Formula & Space group & System & Functional & Remark & Result & measured \\
\hline
Cd5ZnTe6 & P31m, No. 157 & (10-10) face, 6.8 Å film & r²SCAN & - & electron affinity 3.43 eV & - \\
In2GaP2As & Pm, No. 6 & neutral phosphorus-site vacancy (V(P)) (site 2 of 4), 24-atom cell, from the pure elements & HSE06 & doubtful: it includes the strain energy of another functional's geometry & defect formation energy 2.90 eV & - \\
In6GaAlN8 & Cm & neutral N vacancy (site 3 of 8), 32-atom cell, from the pure elements & PBEsol & - & defect formation energy 2.75 eV & - \\
GeSiC & I4_1md, No. 109 & - & HSE06 & - & density of states within about 0.2 eV of the Fermi level 0.056 states/eV per atom & - \\
cadmium silicon arsenide & P-4m2, No. 115 & - & r2SCAN+SOC & - & density of states within about 0.4 eV of the Fermi level 0.111 states/eV per atom & - \\
inverse perovskite Ba3GeO & Pnma, No. 62 & (0 0 1) face, 3.7 Å film & PBEsol & - & surface energy 0.54 J/m2 & - \\
Ba4CaAg & P4/mmm, No. 123 & (1 1 0) face, 8.7 Å film & WC & - & density of states within about 0.2 eV of the Fermi level 1.173 states/eV per atom & - \\
NiWO4 & P2/c & - & PBEsol+U & not the ground state & largest spin moment on one atom 1.772 μB & ordered moment 2.25 μB (single crystal, for Ni, single-crystal neutron diffraction) \\
Zn2Al7 & P-31m, No. 162 & (10-10) face, 16.9 Å film & HISS & - & calculated band gap 0.00 eV & - \\
Tl2MnBr2Cl4 & I4/mmm, No. 139 & - & r2SCANh & - & net moment 0.33 μB/atom & - \\
KTl & P6_3/mmc, No. 194 & (11-20) face, 10.7 Å film & HSE06 & - & work function 2.50 eV & - \\
RbAuI4O12 & C2 & neutral Au-on-I antisite (site 1 of 2), 36-atom cell & LDA & - & net spin moment of the cell 2.001 μB; largest spin moment on one atom 0.628 μB & - \\